Simulation summary

At the DFT-PBEsol level, Fe$_{2}$CsAs$_{2}$ (space group I4/mmm) shows a cell parameter a of 3.709 Å and a c lattice constant of 15.17 Å. In the lab, it shows a = 3.894 Å (single crystal, single-crystal diffraction).
At the DFT (LDA) level, a slab model of the (10$\bar{1}$0) surface of AlAs (thickness ≈ 14 Å, Sb substituted for the outermost As) shows a VBM depth below vacuum of 4.5 eV.
According to DFT-PBE, Cd substituting for Ga in GaInO$_{3}$ (space group R$\bar{3}$) (1 of 8 replaced) has a substitution energy of 3.8 eV.
At the DFT-PBEsol level, perovskite InLaO$_{3}$ (1 0 0) (11.9 Å thin film) shows a surface energy per unit area of 1.1 J/m2.
According to HSE06@PBE, a neutral F vacancy (next to 1 Sn) in Tl4GeSnF12 (space group P-3m1) (36-atom cell) has a calculated largest energy gap near the Fermi level of 1.542 eV, a calculated HOMO-LUMO gap of 1.435 eV, a total magnetic moment per cell of 1 μ_B and a maximum site-projected spin moment of 0.260 μ_B.
At the DFT-PBEsol level, ordered Hg$_{0.5}$Zn$_{0.5}$O (11$\bar{2}$0) (space group P3m1) (10.0 Å thin film) shows a mean nearest-neighbor separation of 1.954 Å, a film thickness t from the outermost nuclear positions of 8.728 Å and a shortest nearest-neighbor distance of 1.835 Å.
According to rev-vdW-DF2, a neutral Hf antisite on the Pt site in PtHfSe$_{4}$ (space group P$\bar{3}$m1) (24-site supercell, all Δμ = 0 relative to the elemental phases) has a defect formation enthalpy ΔH$_{f}$ of -2.1 eV.
According to DFT (LDA), the (0001) surface of hcp Co (space group P63/mmc) (4.0 Å film) has a vacuum work function of 3.8 eV. In experiments on the (0001) surface of Co (P63/mmc), the work function is 5.1 eV (hcp, (0001) face, 300 K, photoemission).
According to DFT-PBEsol, TaTiGe$_{2}$ (0 1 0) (space group Amm2) (6.0 Å thin film) has a vacuum work function of 3.9 eV.
At the DFT-PBEsol level, ordered Hf$_{0.5}$Ti$_{0.5}$O$_{2}$ (1 1 0) (space group C2/m) (10.9 Å thin film) shows an EA of 4.0 eV.
At the RPBE level, ordered W$_{0.5}$Mo$_{0.5}$ (0 1 0) (space group Cmmm) (6.7 Å thin film) (remark: doubtful: it includes the strain energy of another functional's geometry) shows a surface energy per unit area of 2.9 J/m2.
According to HSE06@PBE, t-ZrO$_{2}$ (1 0 0) (7.2 Å thin film) has a VBM depth below vacuum of 7.1 eV.
According to SevenNet-0 (machine-learned potential), Zn$_{2}$PdPt (space group Pmmm) has an average volume per atom of 15 Å³/atom.
At the rVV10 level, a 2D slab of NiO$_{8}$ICl (space group R3) (2-layer stack) shows a calculated band gap E$_{g}$ of 0.7 eV.
At the WC level, YLaO$_{3}$ (11$\bar{2}$0) (space group P3m1) (3.8 Å thin film) shows a calculated band gap E$_{g}$ of 3.4 eV.
At the DFT-PBE level, NbAs$_{2}$ (space group C2/m) shows an average volume per atom of 18 Å³/atom. Measurements on it find a volume of 18.01 Å³/atom (295 K, diffraction).
At the DFT-PBEsol level, Fe substituting for Co in NiCoMoSi$_{3}$ (space group R3m) (25% Fe-doped) shows a cell parameter a of 3.790 Å, a c lattice constant of 19.35 Å, a ⟨d⟩ from the doped site to its 8 NNs of 2.333 Å and a change in cell volume per atom of 0.166 %.
According to DFT-PBEsol, neutral interstitial O in ZnCu$_{2}$ (space group I4/mmm) (periodic cell with 27 atoms) has an electronic density of states near the Fermi level (within about 0.4 eV) of 0.266 states/eV per atom.
According to PBE+D3(BJ), ordered Al$_{0.8}$Ga$_{0.2}$N (space group R3m) has a calculated largest energy gap near the Fermi level of 2.932 eV and a calculated HOMO-LUMO gap of 2.932 eV.
According to revPBE, hexagonal MoSi$_{2}$ (0001) (4.4 Å thin film) (remark: doubtful: it includes the strain energy of another functional's geometry) has a surface energy per unit area of 1.9 J/m2.
At the DFT-PBE level, PtIrO$_{4}$ (1 0 0) (space group P$\bar{4}$2$_{1}$m) (4.6 Å thin film) shows an electronic density of states near the Fermi level (within about 0.2 eV) of 0.812 states/eV per atom.
According to DFT (LDA), a neutral vacant Ge site (site 1 of 2) in Si$_{3}$CGe$_{2}$ (space group P3m1) (periodic cell with 24 atoms) has a mean outward relaxation of the nearest neighbours around the defect of -0.464 Å and a maximum atomic displacement in the host lattice of 0.489 Å.
According to DFT (LDA), WMoSSe3 (space group Pmn21) has a calculated largest energy gap near the Fermi level of 0.795 eV and a calculated HOMO-LUMO gap of 0.795 eV.
At the r²SCAN+rVV10 level, Mo$_{3}$PtTe$_{4}$Se$_{4}$ (space group Pm) shows an electronic density of states near the Fermi level (within about 0.4 eV) of 0.336 states/eV per atom.